Simulation summary

- orthorhombic Hf3GeO8 in Cmmm, orthorhombic, at 3 GPa: r2SCAN a-axis length 7.024 Å, b-axis length 9.919 Å, unit-cell parameter c 3.495 Å, ρ 10.04 g/cc, avg. NN distance rNN 2.113 Å, shortest O–X distance (X in the first shell) 2.086 Å
- rhombohedral In2Ga2P3As in R3m, rhombohedral: r2SCAN effective mass of electrons 0.08 m₀
- B2 AuCd in Pm-3m, cubic: PBE+D4 V/N 18.6 Å³ per atom; vs observed: volume 18.30 Å³/atom (diffraction)
- orthorhombic Hf4CN2 in Cmme, orthorhombic, at 5 GPa: r2SCAN longest Hf–X distance (X = first-shell neighbor) 2.270 Å, ΔV/V -2.040 %
- monoclinic ordered GeS0.2Te0.8 in Cm, monoclinic, +2.4% biaxial strain in the (001) plane, other dimensions held: PBEsol effective mass of electrons 0.21 m₀
- BiInTe3, isolated sheet: RPBE+D3 calculated Eg (direct) 1.000 eV
- rutile titanium(IV) oxide in P4_2/mnm, tetragonal, +1.5% biaxial strain in the (001) plane, other dimensions held: PBE frequency of the lowest Γ-point optical mode (negative values denote imaginary frequencies) -158.4 cm^-1
- TaMo7N8 in P3m1: PBE electronic density of states near the Fermi level (within about 0.4 eV) 0.445 states/eV per atom
- K2NaAlF6 in Fm-3m: r2SCAN a-axis length 8.067 Å, ρ 3.063 g/cc, avg. NN distance rNN 2.063 Å; vs observed: a = 8.119 Å (cubic Fm3m elpasolite, X-ray diffraction), density 3.002 g/cm³ (elpasolite, calculated from X-ray cell)
- rhombohedral Li2CdZnP2 in R3m, rhombohedral, -1.5% uniaxial strain along [1-100]: PBE hole effective mass (harmonic mean over directions) 0.204 m₀, energy relative to the unstrained structure 1.309 meV/atom, uniaxial stress (+ tensile, − compressive) -1.565 GPa
- monoclinic ordered Hf0.4Zr0.6O2 in C2/m, monoclinic: PBE ΔHf -3.42 eV/atom
- orthorhombic RuIr3Si8 in Cmmm, orthorhombic: PBE+rVV10L electronic density of states near the Fermi level (within about 0.4 eV) 0.431 states/eV per atom
- tetragonal Na2CdSnTe4 in I-42m, tetragonal: HSE06@PBE calculated band gap Eg 0.85 eV
- orthorhombic Zn3CTe in Pmmm, orthorhombic: LDA ΔHf 0.38 eV/atom
- trigonal GeSSe in P3m1, trigonal, -0.5% uniaxial strain along [1-100]: PBE+D3(BJ) (remark: without LO-TO splitting) top zone-centre optical mode 350 cm^-1
- monoclinic ordered Ta0.5Nb0.5W in P2/m, monoclinic: PET-OMAD-S (machine-learned potential) V/N 16.5 Å³ per atom